Calculations on MnI2 (space group P-3m1, #164) with r2SCANh yield a computed band gap E_g of 3.58 eV. As measured, MnI2 (P-3m1) has a band gap of 4.4 eV (film, 1 layer, scanning tunnelling microscopy and spectroscopy).
With PBE0, we obtain for SnMgSrSe4 (space group Fdd2, #43) a computed band gap E_g of 3.54 eV. As measured, SnMgSrSe4 (orthorhombic) has a band gap of 1.8 eV.
With HSEsol, we obtain for cubic BiAgCs2Br6 a computed band gap E_g of 1.98 eV. Experiment gives BiAgCs2Br6 (Fm-3m) a band gap of 1.95 eV (double perovskite, single crystal, indirect).
With G0W0@r2SCAN, plus r2SCAN's shift by spin-orbit coupling, we obtain for orthorhombic perovskite GaLaO3 (on the r2SCAN structure) a computed band gap E_g of 5.86 eV. In the lab, GaLaO3 (Pnma) shows a band gap of 4.4 eV.
With r2SCAN with its own U and V, we obtain for ferberite (WFeO4) (on the r2SCAN+U structure) a computed band gap E_g of 3.99 eV.
Calculations on Co3Al2Si3O12 (space group Ia-3d) with HSE06+D3 (remark: D3 may have made this false) yield a computed band gap E_g of 5.06 eV.
Calculations on ferruccite (NaBF4) (space group Cmcm) with DFT-r2SCAN yield a computed band gap E_g of 9.16 eV.
With BLYP, we obtain for InPS4 (space group I-4, #82) a computed band gap E_g of 2.11 eV. Experiment gives it a band gap of 3.44 eV.